First-principles data

| compound | symmetry | system | functional | remark | result | measured |
|---|---|---|---|---|---|---|
| SiO2 | Fd-3m, #227 | uniaxially strained by -1.2% along [111] | PET-OMAD-S+D3(BJ) (machine-learned potential) | - | lowest optical phonon at the zone centre (negative if imaginary) -111.1 cm⁻¹ | - |
| ordered Hf0.5Ti0.5N | C2/m, #12 | - | DFT-PBEsol | - | formation energy -1.94 eV/atom | - |
| SnSiSe4 | P-3m1 | - | PBE+D3(BJ) | - | density 5.514 g/cm³; mean distance to the nearest neighbour 2.604 Å; lattice constant a 3.651 Å; lattice constant c 24.14 Å; mean distance from the Si site to its 6 nearest neighbours 2.528 Å | - |
| CrNbCSi | R3m | -2.4% biaxial strain in the (0001) plane | DFT-r2SCAN | - | density of states within about 0.2 eV of the Fermi level 0.423 states/eV per atom; mean Fermi velocity 4.509 10⁵ m/s; spin polarisation near the Fermi level -5.32 %; largest spin moment on one atom 2.027 μB | - |
| Al3B4N6P | Imm2 | +3% biaxial strain in the (100) plane | MACE-MPA-0 (machine-learned potential) | - | volume 9.0 Å³/atom | - |
| ZrTaNbN3 | Imm2, #44 | (001) biaxial strain, ε = +1.2% | DFT-r2SCAN | - | volume 11.3 Å³/atom | - |
| InCu2 | P-3m1 | - | PET-OMAD-S (machine-learned potential) | - | volume 15.2 Å³/atom | - |
| Hf2ZrTaO8 | Pmm2, #25 | - | DFT-PBE | doubtful | density of states within about 0.4 eV of the Fermi level 0.292 states/eV per atom | - |
| TiSe2 | P4_2/nmc, #137 | - | DFT-PBEsol | - | computed band gap 0.00 eV | TiSe2 (1T, normal state (1x1x1), P-3m1): band gap = 0.07 eV (300 K, earlier equilibrium experiments) |
| ordered Sb2S1.5Se1.5 | P2_1/m, #11 | (001) biaxial strain, ε = -1% | DFT-HSE06 | - | computed band gap 1.37 eV | Sb2S1.5Se1.5 (alloy, Pnma): band gap = 1.33 eV (nanostructure, optical absorption) |
| ordered Hg0.25Zn0.75S0.75Se0.25 | P3m1, #156 | - | DFT-PBEsol | without LO-TO splitting | highest zone-center phonon frequency 332 cm-1 | - |
| ordered Sn0.5Ge0.5Se | - | atomically thin sheet | HSEsol | - | electron affinity 3.92 eV | - |